{"formula": "Ti-Ta-W-Mo compound TiTaWMo", "sg": "Cmm2", "xc": "DFT (PBEsol)", "Poisson's ratio from the Hill-averaged bulk and shear moduli": 0.360, "speed of sound (longitudinal, polycrystalline) [km s⁻¹]": 4.885, "S-wave velocity of the polycrystalline material [km s⁻¹]": 2.287, "θ_D from the mean sound velocity [K]": 304.3}
{"formula": "CsPN2", "sg": "Fd-3m", "xc": "DFT (PBEsol)", "Poisson's ratio from the Hill-averaged bulk and shear moduli": 0.205, "speed of sound (longitudinal, polycrystalline) [km s⁻¹]": 7.697, "S-wave velocity of the polycrystalline material [km s⁻¹]": 4.688, "θ_D from the mean sound velocity [K]": 644.1}
{"formula": "gamma-CuI", "sg": "F-43m", "case": "at 2 GPa", "xc": "DFT (PBEsol)", "Poisson's ratio from the Hill-averaged bulk and shear moduli": 0.380, "speed of sound (longitudinal, polycrystalline) [km s⁻¹]": 3.619, "S-wave velocity of the polycrystalline material [km s⁻¹]": 1.595, "θ_D from the mean sound velocity [K]": 183.1, "experimental value": "CuI (F-43m) at ambient pressure: Debye temperature 165 K (from elastic constants, from the elastic constants measured by Hanson et al.); CuI (zincblende, F-43m) at ambient pressure: longitudinal speed of sound 2.797 km/s (single crystal, 300 K, Hill average of single-crystal constants, ultrasonic pulse)"}
{"formula": "Y6Al2C (yttrium aluminum carbide)", "sg": "Fm-3m", "xc": "DFT (PBEsol)", "Poisson's ratio from the Hill-averaged bulk and shear moduli": 0.209, "speed of sound (longitudinal, polycrystalline) [km s⁻¹]": 5.229, "S-wave velocity of the polycrystalline material [km s⁻¹]": 3.171, "θ_D from the mean sound velocity [K]": 359.2}
{"formula": "Co3RuPd4Si4 (cobalt ruthenium palladium silicide)", "sg": "I-42m", "xc": "DFT (PBEsol)", "Poisson's ratio from the Hill-averaged bulk and shear moduli": 0.371, "speed of sound (longitudinal, polycrystalline) [km s⁻¹]": 5.667, "S-wave velocity of the polycrystalline material [km s⁻¹]": 2.564, "θ_D from the mean sound velocity [K]": 367.4}
{"formula": "La-Sr-Pd-Ag compound LaSrPdAg", "sg": "Amm2", "xc": "DFT (PBEsol)", "Poisson's ratio from the Hill-averaged bulk and shear moduli": 0.302, "speed of sound (longitudinal, polycrystalline) [km s⁻¹]": 3.089, "S-wave velocity of the polycrystalline material [km s⁻¹]": 1.645, "θ_D from the mean sound velocity [K]": 182.5}
{"formula": "Ba3InO", "sg": "Pm-3m", "xc": "r2SCAN meta-GGA", "Poisson's ratio from the Hill-averaged bulk and shear moduli": 0.304, "speed of sound (longitudinal, polycrystalline) [km s⁻¹]": 3.234, "S-wave velocity of the polycrystalline material [km s⁻¹]": 1.718, "θ_D from the mean sound velocity [K]": 177.6}
{"formula": "Ba-Y-Pd compound BaY3Pd", "sg": "Pm-3m", "xc": "r2SCAN meta-GGA", "Poisson's ratio from the Hill-averaged bulk and shear moduli": 0.290, "speed of sound (longitudinal, polycrystalline) [km s⁻¹]": 3.856, "S-wave velocity of the polycrystalline material [km s⁻¹]": 2.095, "θ_D from the mean sound velocity [K]": 211.9}
{"formula": "A15 RhNb3", "xc": "DFT (PBEsol)", "Poisson's ratio from the Hill-averaged bulk and shear moduli": 0.316, "speed of sound (longitudinal, polycrystalline) [km s⁻¹]": 6.002, "S-wave velocity of the polycrystalline material [km s⁻¹]": 3.113, "θ_D from the mean sound velocity [K]": 406.5}
{"formula": "Ti-In-Sn compound Ti6InSn", "sg": "Pm-3", "xc": "DFT (PBEsol)", "Poisson's ratio from the Hill-averaged bulk and shear moduli": 0.327, "speed of sound (longitudinal, polycrystalline) [km s⁻¹]": 5.438, "S-wave velocity of the polycrystalline material [km s⁻¹]": 2.760, "θ_D from the mean sound velocity [K]": 355.7}
{"formula": "SrLaAu2Sb2 (strontium lanthanum gold antimonide)", "sg": "P-3m1", "xc": "DFT (PBEsol)", "Poisson's ratio from the Hill-averaged bulk and shear moduli": 0.291, "speed of sound (longitudinal, polycrystalline) [km s⁻¹]": 3.417, "S-wave velocity of the polycrystalline material [km s⁻¹]": 1.855, "θ_D from the mean sound velocity [K]": 206.0}
{"formula": "Fr2MnCl6 (francium manganese chloride)", "sg": "Fm-3m", "xc": "DFT (PBEsol)", "Poisson's ratio from the Hill-averaged bulk and shear moduli": 0.282, "speed of sound (longitudinal, polycrystalline) [km s⁻¹]": 2.084, "S-wave velocity of the polycrystalline material [km s⁻¹]": 1.148, "θ_D from the mean sound velocity [K]": 122.2}
{"formula": "Zr-Fe-Rh-Ga compound ZrFeRhGa", "sg": "F-43m", "xc": "HSEsol", "Poisson's ratio from the Hill-averaged bulk and shear moduli": 0.254, "speed of sound (longitudinal, polycrystalline) [km s⁻¹]": 6.304, "S-wave velocity of the polycrystalline material [km s⁻¹]": 3.623, "θ_D from the mean sound velocity [K]": 495.3}
{"formula": "Li-V-Co-Al compound LiVCoAl", "sg": "F-43m", "xc": "DFT (PBEsol)", "Poisson's ratio from the Hill-averaged bulk and shear moduli": 0.236, "speed of sound (longitudinal, polycrystalline) [km s⁻¹]": 7.390, "S-wave velocity of the polycrystalline material [km s⁻¹]": 4.346, "θ_D from the mean sound velocity [K]": 633.3}
{"formula": "GaSbO4", "sg": "F-43m", "xc": "DFT (PBEsol)", "Poisson's ratio from the Hill-averaged bulk and shear moduli": 0.398, "speed of sound (longitudinal, polycrystalline) [km s⁻¹]": 6.357, "S-wave velocity of the polycrystalline material [km s⁻¹]": 2.612, "θ_D from the mean sound velocity [K]": 301.2}
{"formula": "Ni2AuGa", "sg": "Cmmm", "xc": "DFT (PBEsol)", "Poisson's ratio from the Hill-averaged bulk and shear moduli": 0.370, "speed of sound (longitudinal, polycrystalline) [km s⁻¹]": 4.573, "S-wave velocity of the polycrystalline material [km s⁻¹]": 2.076, "θ_D from the mean sound velocity [K]": 297.1}